{"formula": "Mn3Al9Si", "sg": "P63/mmc", "xc": "r2SCAN", "remark": "without LO-TO splitting", "maximum zone-center phonon frequency (no LO-TO splitting) [cm-1]": 416}
{"formula": "KCa12Si4O18(SO4)2F", "sg": "R-3m", "xc": "r2SCAN", "remark": "without LO-TO splitting", "maximum zone-center phonon frequency (no LO-TO splitting) [cm-1]": 1141}
{"formula": "Ag2MgSnS4", "sg": "I-4", "xc": "r2SCAN", "remark": "without LO-TO splitting", "maximum zone-center phonon frequency (no LO-TO splitting) [cm-1]": 349}
{"formula": "Bi2Cu(SeO3)4", "sg": "P21/c", "xc": "r2SCAN", "remark": "without LO-TO splitting", "maximum zone-center phonon frequency (no LO-TO splitting) [cm-1]": 825}
{"formula": "BaYCuSeS2", "sg": "Cmcm", "xc": "r2SCAN", "remark": "without LO-TO splitting", "maximum zone-center phonon frequency (no LO-TO splitting) [cm-1]": 277}
{"formula": "CsLaZnTe3", "sg": "Cmcm", "xc": "r2SCAN+rVV10", "remark": "without LO-TO splitting", "maximum zone-center phonon frequency (no LO-TO splitting) [cm-1]": 185}
{"formula": "Fe2(OH)3Cl", "sg": "C2/m", "xc": "r2SCAN+U", "remark": "has imaginary modes; without LO-TO splitting", "maximum zone-center phonon frequency (no LO-TO splitting) [cm-1]": 3725}
{"formula": "BaWTeO5F2", "sg": "P21/c", "xc": "r2SCAN", "remark": "without LO-TO splitting", "maximum zone-center phonon frequency (no LO-TO splitting) [cm-1]": 933}
{"formula": "Ca2Mg(CO3)3", "sg": "P31c", "xc": "r2SCAN", "remark": "without LO-TO splitting", "maximum zone-center phonon frequency (no LO-TO splitting) [cm-1]": 1452}
{"formula": "FePO4", "sg": "P6_422", "xc": "r2SCAN+U", "remark": "has imaginary modes; without LO-TO splitting", "maximum zone-center phonon frequency (no LO-TO splitting) [cm-1]": 1202}
{"formula": "Ba2MnInS5", "sg": "Cmc2_1", "xc": "r2SCAN+rVV10", "remark": "has imaginary modes; without LO-TO splitting", "maximum zone-center phonon frequency (no LO-TO splitting) [cm-1]": 360}
{"formula": "hexagonal Gd(OH)3", "observed": "Gd(OH)3 (P63/m): highest zone-centre phonon = 3615 cm⁻¹ (nanostructure, FTIR)", "xc": "r2SCAN", "remark": "without LO-TO splitting", "maximum zone-center phonon frequency (no LO-TO splitting) [cm-1]": 3796}
{"formula": "Sr2FeH6", "sg": "Fm-3m", "xc": "r2SCAN", "remark": "without LO-TO splitting", "maximum zone-center phonon frequency (no LO-TO splitting) [cm-1]": 1649}
{"formula": "Li4As2O7", "sg": "P-1", "xc": "r2SCAN", "remark": "without LO-TO splitting", "maximum zone-center phonon frequency (no LO-TO splitting) [cm-1]": 899}
{"formula": "Ca2MgMoO6", "sg": "C2/m", "xc": "r2SCAN", "remark": "without LO-TO splitting", "maximum zone-center phonon frequency (no LO-TO splitting) [cm-1]": 820}
{"formula": "TlPd3O4", "sg": "Fm-3m", "xc": "r2SCAN", "remark": "without LO-TO splitting", "maximum zone-center phonon frequency (no LO-TO splitting) [cm-1]": 607}
{"formula": "AuSiAs", "sg": "C2", "xc": "r2SCAN", "remark": "without LO-TO splitting", "maximum zone-center phonon frequency (no LO-TO splitting) [cm-1]": 434}
{"formula": "Zn2Ga2O5", "sg": "R3m", "xc": "r2SCAN", "remark": "without LO-TO splitting", "maximum zone-center phonon frequency (no LO-TO splitting) [cm-1]": 685}
{"formula": "CuInZrSeS2", "sg": "Cmcm", "xc": "r2SCAN", "remark": "without LO-TO splitting", "maximum zone-center phonon frequency (no LO-TO splitting) [cm-1]": 301}
{"formula": "AgAuTeS3", "sg": "P2_1/m", "xc": "r2SCAN", "remark": "without LO-TO splitting", "maximum zone-center phonon frequency (no LO-TO splitting) [cm-1]": 338}
{"formula": "Y3Rh3Ga8", "sg": "Immm", "xc": "r2SCAN", "remark": "without LO-TO splitting", "maximum zone-center phonon frequency (no LO-TO splitting) [cm-1]": 241}
{"formula": "FeC6N6H4", "sg": "P2_1/c", "xc": "r2SCAN+rVV10", "remark": "without LO-TO splitting", "maximum zone-center phonon frequency (no LO-TO splitting) [cm-1]": 3098}
{"formula": "Ag2TeSe2S", "sg": "Cc", "xc": "r2SCAN+rVV10", "remark": "without LO-TO splitting", "maximum zone-center phonon frequency (no LO-TO splitting) [cm-1]": 322}
{"formula": "PtIn6Ga2O8", "sg": "Fm-3m", "xc": "r2SCAN", "remark": "without LO-TO splitting", "maximum zone-center phonon frequency (no LO-TO splitting) [cm-1]": 626}